Compound	Symmetry	System	Theory	Result	expt.
Mn$_{3}$Ge	Pm-3n, No. 223	-	TM	density of states within about 0.4 eV of the Fermi level 1.294 states/eV per atom; spin polarisation near the Fermi level 47.58 %; largest spin moment on one atom 1.379 μB	Mn3Ge (P63/mmc): ordered moment = 2.5 μB (for Mn, roughly, at 100 K, by neutron diffraction, on a powder)
Ni$_{2}$IrHf$_{5}$	Fmmm, No. 69	Ni$_{Hf}^{0}$ defect (15-fold site), 32 atoms per supercell	SG4	density of states within about 0.4 eV of the Fermi level 0.956 states/eV per atom	-
In$_{5}$Ir	Pmma, No. 51	V$_{In}^{0}$ defect (site 1 of 4), 24 atoms per supercell	r2SCAN+SOC	density of states within about 0.4 eV of the Fermi level 0.431 states/eV per atom	-
NbHf$_{3}$S$_{8}$	P-3m1, No. 164	Br$_{S}$ defect (site 3 of 4), 1 out of 24	DFT (LDA)	density of states within about 0.4 eV of the Fermi level 0.329 states/eV per atom	-
Fe$_{4}$YAs$_{2}$	P4$_{2}$/mnm, No. 136	-	PBEsol+SOC	density of states within about 0.4 eV of the Fermi level 1.069 states/eV per atom; largest spin moment on one atom 0.628 μB; largest orbital moment on one atom, in size 0.019 μB	-
NiPtSi	P4/nmm, No. 129	Ge$_{Si}$ defect, 1 out of 8	HSE03	density of states within about 0.4 eV of the Fermi level 0.115 states/eV per atom	-
IrLaCa$_{2}$Sr	P2/m, No. 10	Rh$_{Ir}$ defect, 1 out of 6	r2SCAN+rVV10	density of states within about 0.4 eV of the Fermi level 0.712 states/eV per atom	-
SnGeSi$_{4}$	P3m1, No. 156	Si$_{Sn}^{0}$ defect (next to 3 Ge and 1 Si), 36 atoms per supercell	DFT-PBEsol	density of states within about 0.4 eV of the Fermi level 0.077 states/eV per atom	-